DFT results

Within MACE-MPA-0 (machine-learned potential), MoAg (Pm-3m, No. 221) is found to have a V/N of 17 Å^3/atom.

Re4As6S3 (R3m, No. 160) (uniaxially strained by +2% along [11-20]) was studied in DFT-PBEsol, where its a-axis length equals 6.977 angstrom, its c equals 17.05 angstrom, its density equals 8.834 g/cm3, its nearest-neighbor distance averaged over all atoms equals 2.386 angstrom, its shortest S–X distance (X in the first shell) equals 2.316 angstrom and its maximum first-shell S–neighbour separation r_max equals 2.336 angstrom.

Within DFT-HSE06, a sheet of HfMoTe4 (biaxially strained in plane by +0.8%) (remark: doubtful: the k-mesh, or the interpolation on it, may be too coarse) is found to have a vacuum work function of 5.4 eV.

ordered Mg0.75Zn0.25O (Cmmm, No. 65) (biaxially strained by +1.2% in the (001) plane) was studied in AM05, where its V/N equals 10 Å^3/atom.

Within optB88-vdW, rock-salt tin(II) sulfide (Fm-3m, No. 225) is found to have a V/N of 26 Å^3/atom. In experiments on SnS (Fm-3m), the volume is 24.39 Å³/atom (diffraction).

IrPt3GeSi3 (Pm, No. 6) was studied in DFT-PBEsol, where its average DOS within approximately ±0.2 eV of the Fermi level equals 0.244 states/eV per atom.

PdCu2 (P-3m1) was studied in DFT-PBEsol, where its E_form equals -0.1 eV atom⁻¹.

Within SevenNet-0 (machine-learned potential), ordered Mg0.4Hg0.6S0.8Se0.2 (R3m, No. 160) is found to have a G_VRH of 13.20 GPa, an aggregate Young's modulus Y (VRH) of 36.19 GPa, an elastic modulus C11 of 65.71 GPa, an elastic modulus C12 of 42.79 GPa, an elastic modulus C13 of 31.88 GPa and an elastic modulus C33 of 74.63 GPa.

Within DFT-r2SCAN, Ti4MoN5 (R-3m) (+3% uniaxial strain along [0001]) is found to have an average DOS within approximately ±0.2 eV of the Fermi level of 0.421 states/eV per atom.

Within HSE06@PBE, LiAsF6 (R-3) is found to have a calculated lowest direct bandgap of 7.441 eV.

Within PET-OMat-S (machine-learned potential), TiWMoC2 (R3m, No. 160) (remark: without LO-TO splitting) is found to have a highest optical phonon frequency at Γ of 635 cm^-1.

NbTi3O8 (C2/m, No. 12) was studied in DFT-r2SCAN, where its a-axis length equals 9.328 angstrom, its b equals 5.972 angstrom, its c equals 4.664 angstrom, its density equals 4.660 g/cm3, its nearest-neighbor distance averaged over all atoms equals 1.975 angstrom and its lattice angle β of the conventional cell equals 90.42 degrees.